Y3Pd8Zn in R3m / r2SCAN / V/N 18.1 Å3/atom
ordered AgI0.75Br0.25 in I-42m / r2SCAN+rVV10 / V/N 33.3 Å3/atom
Na2PO2N in Cmc21 / r2SCAN / V/N 12.5 Å3/atom
K4PuO5 in P-1 / r2SCAN / V/N 17.7 Å3/atom
TiMnGa2 in P4/mmm / r2SCAN / V/N 14.9 Å3/atom
Nb5Al3B in P63/mcm / r2SCAN / V/N 15.9 Å3/atom
Rh2NiSn in I4/mmm / r2SCAN / V/N 14.5 Å3/atom; vs observed: Rh2NiSn (Fm-3m): volume 14.44 Å³/atom (diffraction)
V2Ni9Pd in P4/mmm / r2SCAN / V/N 11.1 Å3/atom
Ca2CdSnBr8 in P2/m / r2SCAN+rVV10 / V/N 31.8 Å3/atom
ordered Mg1.5Hg0.5Pt in P4/mmm / r2SCAN / V/N 17.1 Å3/atom
Pd2NbGa in P4/mmm / r2SCAN / V/N 15.2 Å3/atom
UOI in C2/m / r2SCAN+rVV10 / V/N 27.8 Å3/atom
Ti4NiSb2 in I4/mcm / r2SCAN / V/N 18.5 Å3/atom
Y5PtSb2 in Pnma / r2SCAN+rVV10 / V/N 27.1 Å3/atom
La2Au3In in Fmmm / r2SCAN / V/N 24.9 Å3/atom
Ti6CuAl5 in Cmmm / r2SCAN / V/N 15.9 Å3/atom